Compound & Symmetry & Case & measured & Method & Remark & Volume [Å³ per atom] \\
\hline
SeBr3 & Cm & - & - & HSE06+D3 & - & 34.1 \\
bismuth oxyselenide & I4/mmm, tetragonal & - & volume = 18.49 Å³/atom (diffraction) & PBEsol & - & 18.2 \\
Rh₂Mn₂Ba₂As₃P & C2, monoclinic & - & - & PBEsol & - & 19.9 \\
Y₂PN₂ & I4/mmm, tetragonal & - & - & PBEsol & - & 16.5 \\
NpSn3 & P4/mmm & +0.5% biaxial strain in the (100) plane & unstrained NpSn3 (Pm-3m): volume = 24.77 Å³/atom (diffraction) & MACE-MPA-0 (machine-learned potential) & - & 25.8 \\
GeSi₅N₈ & F4̄3m, cubic & - & - & PBEsol & - & 8.5 \\
W₂Ta₅ & C2/m, monoclinic & - & - & r²SCAN+rVV10 & - & 17.2 \\
Hg₈SeTe₇ & Pmm2, orthorhombic & - & - & r2SCAN & - & 34.8 \\
HfTa5Si4 & P4/m & - & - & optPBE-vdW & - & 16.3 \\
α-tellurium dioxide & - & - & volume = 14.70 Å³/atom (diffraction) & PBEsol & - & 14.5 \\
Cu2HgSnSSe3 & Cm & -1.5% uniaxial strain along [001] & - & r2SCAN & - & 23.7 \\
CAuClSe & Cmcm, orthorhombic & -0.5% (010) biaxial strain & - & HSE06+D3 & - & 29.3 \\
Cu2SnTe3 & Imm2 & at 2 GPa & - & r²SCAN+D3(BJ) & - & 27.2 \\
NbNaS₂ & P6̄m2, hexagonal & - & NbNaS2 (P63/mmc): volume = 17.81 Å³/atom (diffraction) & vdW-DF-C09 & - & 17.7 \\
xenon & P6₃/mmc, hexagonal & P = 3 GPa & - & r²SCAN+D3(BJ)-ATM+SOC & - & 44.3 \\
Al₅CuIrTi & P3m1, trigonal & +1% (0001) biaxial strain & - & PET-OMAD-S (machine-learned potential) & - & 15.4 \\
Sn3SSeTe & C2/m & C2 order with 57% unlike pairs & - & r2SCAN & doubtful: the cell's symmetry or starting geometry may have kept it from a lower structure & 28.1 \\
PdYbAs & P6̄2m, hexagonal & P = 6 GPa & - & r²SCAN-L & - & 18.1 \\
L12 Pt3In & Pm-3m & -1.6% uniaxial strain along [110] & unstrained Pt3In (Pm-3m): volume = 15.86 Å³/atom (diffraction) & LDA & - & 15.6 \\
Ba3NiRu2Ir3As6 & F222 & - & - & MACE-MPA-0 (machine-learned potential) & - & 21.9 \\
Ag₂MgGeTe₄ & I4̄2m, tetragonal & - & - & r2SCAN & - & 31.9 \\
PbNb₄C₂ & R3̄m, rhombohedral & - & - & HSE06 & - & 15.3 \\
Cu₂AgPSe₄ & I4̄2m, tetragonal & - & - & vdW-DF3-opt1 & - & 21.5 \\
Pt6Ga8Si & R-3 & - & - & PET-MAD-S 1.6 (machine-learned potential) & - & 16.3 \\
InTe₂ & Pa3̄, cubic & - & - & HSE06+D3(BJ) & - & 32.2 \\
Mo₃W₄ & R3̄m, rhombohedral & -2.4% (0001) biaxial strain & - & EAM (force field) & - & 15.5 \\
GaCd₂AgSe₄ & Pm, monoclinic & - & - & PBEsol & - & 26.6 \\
Al₇P₆Sb & Cm, monoclinic & - & - & PET-OMat-S (machine-learned potential) & - & 22.0 \\
CoFePI & Pmm2, orthorhombic & - & - & rev-vdW-DF2 & - & 18.5 \\
Au₂Ti & I4/mmm, tetragonal & - & volume = 16.74 Å³/atom (diffraction) & r2SCAN & - & 16.9 \\
manganese(II) nitride & I4/mmm, tetragonal & - & - & MACE-MPA-0 (machine-learned potential) & - & 9.4 \\
Ti4Pd3Pt & Fmm2 & - & - & EAM (force field) & - & 16.5 \\